At the a photovoltaic cell's simulation (drift-diffusion, with HSE06's gap and AMSET on r²SCAN's bands) level, tetragonal Ag2BeSiTe4 (I-4) shows a cell efficiency under the lamp of 19.1 %, a fill factor under the lamp of 73 %, a short-circuit current per watt under the lamp of 425 mA/W and an open-circuit voltage under the lamp of 0.61 V.
At the r²SCAN+U level, orthorhombic CoCrO4 (Cmcm) shows a volume of 12 Å³/atom. When it is measured, the volume is 11.92 Å³/atom (diffraction).
At the HSE06 level, tetragonal AlLiO4Ti (P4322) shows a calculated least direct gap of 4.74 eV.
At the r2SCAN level, tetragonal Hf2Zn (I4/mmm) shows a net magnetic moment of 0.0 μB/atom.
According to r2SCAN, cubic F6InNaTl2 (Fm-3m) has a formation energy of -2.5 eV/atom.
According to r2SCAN, MnGaAl (Amm2) has a density of 5.16 g/cm³, an energy above competing phases of 59 meV/atom, a cohesive energy of 3.39 eV/atom and a states at Fermi level of 0.43 per eV per atom.
According to r²SCAN+rVV10, monoclinic DyO3Rb3 (C2/m) has a formation energy of -2.1 eV/atom.
According to r2SCAN, orthorhombic O5Sn2Zn (Cmcm) has a mean voltage with Li down to 1.5 V of 1.98 V, a capacity for Li down to 1.5 V of 187 mAh/g, a change of volume with Li down to 1.5 V of 19 % and a share of the capacity that fully reducing Sn could supply of 100 %.